Computed values

According to LDA, rhombohedral Sn2RbKO3 (R-3m, rhombohedral) (biaxial ε_∥ = -0.8%, (0001) plane) has an a-axis lattice constant of 5.900 angstrom, a c of 14.30 angstrom, a density of 4.738 g cm⁻³, an average nearest-neighbor distance of 2.285 angstrom, a distance from potassium to the closest atom in its first coordination shell of 2.950 angstrom and a longest K–X distance (X = first-shell neighbor) of 2.950 angstrom.
According to r²SCAN, HfTaSSe3 (P3m1) has a calculated band-gap energy of 0.0 eV.
At the PBE level, CaC2-I (I4/mmm) shows an a-axis lattice constant of 3.895 angstrom, a c of 6.398 angstrom, a density of 2.194 g cm⁻³ and an average nearest-neighbor distance of 1.697 angstrom. Measurements on it find a = 3.88, c = 6.37 Å (CaC2 I, tI6) and a density of 2.22 g/cm³ (tetragonal, 298 K).
According to PBEsol, B2 AlRh (Pm-3m) has a mean atomic volume of 13 Å³ per atom.
At the PBEsol level, tetragonal PtW (P4/mmm, tetragonal) shows a mean atomic volume of 15 Å³ per atom.
At the PBE level, orthorhombic Ta2Se5 (Pmm2, orthorhombic) shows a density of electronic states g(E) within roughly 0.4 eV on either side of the Fermi level of 0.418 states/eV per atom.
According to r²SCAN, hexagonal ZnNi4La (P-6m2, hexagonal) has a density of electronic states g(E) within roughly 0.2 eV on either side of the Fermi level of 0.686 states/eV per atom.
According to LAK, rutile ruthenium(IV) oxide (external pressure of 9 GPa) has a density of electronic states g(E) within roughly 0.2 eV on either side of the Fermi level of 0.439 states/eV per atom.
At the PBE level, orthorhombic tantala (Pmmn, orthorhombic) (biaxial ε_∥ = +1.5%, (010) plane) shows a mean atomic volume of 14 Å³ per atom. Experimentally, unstrained Ta2O5 (Pmmm) has a volume of 12.73 Å³/atom (diffraction).
According to r²SCAN, monoclinic Pt8Ge3Si5 (Pm, monoclinic) (uniaxially strained by +1% along [100]) has a mean atomic volume of 16 Å³ per atom.
According to r²SCAN, HfZrNbN3 (I4mm) (+3% biaxial strain in the (001) plane) has a density of electronic states g(E) within roughly 0.2 eV on either side of the Fermi level of 0.373 states/eV per atom, an E_strained − E_unstrained of 39.70 meV/atom and a mean in-plane stress (negative in compression) of 17.45 GPa.
At the PET-MAD-S 1.6 (machine-learned potential) level, monoclinic InAlScYN4 (Cm, monoclinic) (uniaxially strained by -1.2% along [001]) shows a mean atomic volume of 12 Å³ per atom.